[GGA-PBEsol] ordered Ta0.5Nb0.5Al3 [C2/m, monoclinic]: cell volume per atom = 15.6 Å3/atom
[GGA-PBEsol] LuGe2 [Cmmm, orthorhombic], under biaxial strain of -2% in the (100) plane: cell volume per atom = 18.8 Å3/atom
[r²SCAN] TiNbC2 [P4/mmm, tetragonal]: single-crystal elastic constant C13 = 119.6 GPa, single-crystal elastic constant C33 = 645.5 GPa, single-crystal elastic constant C44 = 200.4 GPa, Poisson's ratio (Voigt–Reuss–Hill average) = 0.198, polycrystalline longitudinal sound velocity = 9.558 km/s, isotropic aggregate V_S = 5.864 km/s
[GGA-PBEsol] wurtzite HgTe: lowest optical-branch frequency at the BZ center (negative for an imaginary mode) = 18.95 1/cm
[AM05] monoclinic Bi2O3, under biaxial strain of -1.5% in the (010) plane: hole conductivity effective mass (directional harmonic mean) = 1.195 m_0
[DFT-LDA] PbCO4 [P4/nbm, tetragonal]: cell volume per atom = 10.0 Å3/atom
[GGA-PBE] TiSSe, two-dimensional (2D) nanosheet, at the lattice parameters of SnSSe (remark: doubtful): IP = 5.70 eV
[revPBE] CdPbO2 [P4mm]: effective mass of electrons = 0.69 m_0
[vdW-DF-cx] TiSiO4 [Pmma, orthorhombic], under biaxial strain of +2.25% in the (001) plane: cell volume per atom = 21.0 Å3/atom
[WC] SiGe [R3m]: hole conductivity effective mass (directional harmonic mean) = 0.152 m_0
[r²SCAN] HfZrO4 [Pmmn]: computed band gap E_g = 4.78 eV
[GGA-PBEsol] ordered Sn1.5Ge0.5C [P6_3mc, hexagonal], under biaxial strain of -1.5% in the (11-20) plane: lattice strain perpendicular to the (11-20) planes = 1.072 %
[GGA-PBEsol] In2Ga3AlP6 [Cm, monoclinic]: computed band gap E_g = 1.01 eV
[GGA-PBEsol] gamma-P3N5, at 6 GPa (remark: without LO-TO splitting): highest Γ-point phonon frequency = 1164 1/cm
[WC] Ni3Pd [Pmm2]: computed band gap E_g = 0.00 eV
[GGA-PBEsol] LuIn3 [Pm-3m, cubic]: cell volume per atom = 23.2 Å3/atom; vs experimental value: volume 23.59 Å³/atom (diffraction)